* cubic Hf₃N₄: HSE06, corrected for spin-orbit coupling formation energy -1.6 eV per atom
* B₆P in #166: PBE+D3 formation energy -0.3 eV per atom; vs measured: formation enthalpy -129.7 kJ/mol (298 K, from white phosphorus; uncertainty up to 25 kcal/mol; assumed Debye temperature used, vapour equilibrium)
* CrCuO₂ in #166: vdW-DF2 formation energy -1.8 eV per atom; vs measured: formation enthalpy -670.8 kJ/mol (delafossite 3R, powder, 298 K, third-law analysis of literature emf data with measured heat capacity)
* Au₂Y in #139: BEEF-vdW, with its ensemble's spread formation energy -0.9 eV per atom; vs measured: formation enthalpy -253.8 kJ/mol (high-temperature direct synthesis calorimetry)
* rock-salt CdO: MS2 formation energy -1.1 eV per atom; vs measured: formation enthalpy -258.4 kJ/mol (cubic, 298 K)
* vysotskite (PdS) in #84: vdW-DF3-opt2 formation energy -0.4 eV per atom; vs measured: formation enthalpy -18 kcal/mol, or -0.39 eV/atom (298 K)
* EuCdGeS4 in Ama2: revPBE formation energy -0.9 eV per atom
* B2 NiGa in Pm-3m: HSE06+D3 formation energy -0.5 eV per atom; vs measured: formation enthalpy -91 kJ/mol (B2)
* chalcopyrite AgGaS2 in I-42d: RPBE formation energy -0.5 eV per atom; vs measured: formation enthalpy -302.8 kJ/mol (298 K, EMF)
* pseudo-hollandite Cr₅TlSe₈: revTPSS formation energy -0.6 eV per atom
* gahnite (Al₂ZnO₄): LAK formation energy -2.9 eV per atom; vs measured: formation enthalpy -2071.1 kJ/mol (cubic, 298 K)
* Tl3AsS4 in Pnma: BLYP (remark: it relaxed far from the starting structure) formation energy -0.3 eV per atom